Within PET-OMAD-S (machine-learned potential), Cs2PtC2 (P-3m1) (remark: without LO-TO splitting) is found to have a highest optical phonon frequency at Γ of 1788 1/cm. In experiments on it, the highest zone-centre phonon is 1835 cm⁻¹ (powder, Raman). rhombohedral aluminum carbide (external pressure of 10 GPa) was studied in PBEsol, where its B_0 equals 203 GPa. As measured, Al4C3 (R-3m) at ambient pressure has a bulk modulus of 233 GPa. BeCdSeTe (Pmm2) was studied in HSE06@PBE, where its calculated E_g (direct) equals 1.796 eV. Within GW (G0W0@PBE), cubic lithium sulfide (uniaxial [111] strain of -3%, laterally clamped) is found to have a calculated E_g (direct) of 6.202 eV. ScTi3N4 (Pm-3m) was studied in PET-OMAD-S (machine-learned potential), where its transverse sound velocity v_t of the polycrystalline aggregate equals 5.852 km s⁻¹ and its Debye temperature from elastic constants equals 903.7 K. CdZnS2 (P-4m2) (+1.2% biaxial strain in the (001) plane) was studied in RPBE, where its energy difference ΔE with respect to the unstrained lattice equals 1.247 meV/atom and its ⟨σ_∥⟩ (tension positive) equals 0.730 GPa. NiCuAl (P3m1) was studied in PBEsol, where its theoretical density equals 6.864 g/cm3, its mean NN distance equals 2.457 Å, its cell parameter a equals 2.646 Å, its lattice parameter c equals 5.952 Å and its ⟨d⟩ from the Ni site to its 12 NNs equals 2.559 Å. defect chalcopyrite cadmium aluminum selenide was studied in PBEsol, where its Hill shear modulus equals 20.12 GPa, its E_Hill equals 51.01 GPa, its elastic stiffness c11 equals 53.65 GPa, its elastic stiffness c12 equals 23.56 GPa and its elastic stiffness c13 equals 30.91 GPa.